We ran EAM (force field) on cubic TaFe3 [Fm-3m, #225] and found that its volume is 12.1 Å³ per atom.

When alpha-SrSiO3 [C2/c, #15] is calculated with PBEsol, the volume is 14.8 Å³ per atom. In the lab, it shows a volume of 14.87 Å³/atom (293 K, diffraction).

When monoclinic ordered Ga0.8Al0.2Sb [Cm, #8] is calculated with PBEsol (remark: doubtful: it relaxed to a cell whose proportions differ from the given one's by over 8%), the volume is 28.7 Å³ per atom.

We ran LDA on rhombohedral Nb5CN4 [R-3m, #166] and found that its volume is 10.5 Å³ per atom.

When lonsdaleite Si (-3.6% biaxial strain in the (11-20) plane) is calculated with Stillinger-Weber (force field), the volume is 19.2 Å³ per atom. As measured, unstrained Si (Fd-3m) has a volume of 20.02 Å³/atom (298 K, diffraction).

When tetragonal Cr4BC [P4/mbm, #127] is calculated with PET-OMat-S (machine-learned potential), the volume is 9.1 Å³ per atom.

When tetragonal V5RuGe2 [P-4m2, #115] is calculated with HSE06, the volume is 13.0 Å³ per atom.

We ran PBEsol on trigonal PbSi2 [P3m1, #156] and found that its volume is 25.9 Å³ per atom.

We ran r2SCAN on hexagonal LiBi [P63/mmc, #194] and found that its volume is 23.1 Å³ per atom.

We ran r2SCAN on tetragonal BaZnPb2 [I4/mmm, #139] (+1.5% uniaxial strain along [110]) and found that its volume is 30.2 Å³ per atom.

We ran MACE-MPA-0 (machine-learned potential) on orthorhombic CuSnZn2O4 [Pmm2, #25] and found that its volume is 14.6 Å³ per atom.

We ran PBEsol on monoclinic SbGa3Se4Te2 [Cm, #8] (+1.6% uniaxial strain along [100]) and found that its volume is 28.5 Å³ per atom.

When HgInTeI [P3m1] is calculated with LDA, the volume is 34.4 Å³ per atom.

We ran PET-OMat-S (machine-learned potential) on rhombohedral AgBr3 [R-3m, #166] and found that its volume is 32.9 Å³ per atom.

When rhombohedral Pb2Y2ZnW2O12 [R-3, #148] (+0.5% biaxial strain in the (0001) plane) is calculated with SevenNet-l3i5 (machine-learned potential), the volume is 13.4 Å³ per atom.

We ran PET-OMat-S (machine-learned potential) on hexagonal V4InC2As [P-6m2, #187] and found that its volume is 12.7 Å³ per atom.